With LDA, we obtain for orthorhombic Mg2TiAl in F222, orthorhombic a magnetic moment of 0.00 Bohr magnetons per atom.
Experimentally, TiO2 (tetragonal) has a thermal conductivity of 8.3 W/(m K). With r2SCAN, we obtain for orthorhombic TiO2 (titanium(IV) oxide) in Pnma, orthorhombic a lowest zone-centre optic mode frequency (negative when imaginary) of 60.33 cm-1, a lattice thermal conductivity at room temperature, averaged over x, y and z of 8.503 W/mK and an average lattice thermal conductivity of the isotopically pure crystal at room temperature of 8.538 W/mK.
Measurements on unstrained SrCO3 (Pnma) find a highest zone-centre phonon of 1546 cm⁻¹ (298 K, Raman spectroscopy). With HSE12s, we obtain for rhombohedral SrCO3 (strontium carbonate) in R3m, rhombohedral ([1-100] axis strained by +2%, remaining dimensions unchanged) (remark: without LO-TO splitting) a highest phonon wavenumber at q = 0 (without LO–TO splitting) of 1522 cm-1.
With HSE06, we obtain for orthorhombic TaPt in Cmcm, orthorhombic ((010) plane strained biaxially by +3%, remaining dimensions unchanged) (remark: without LO-TO splitting) a highest phonon wavenumber at q = 0 (without LO–TO splitting) of 160 cm-1.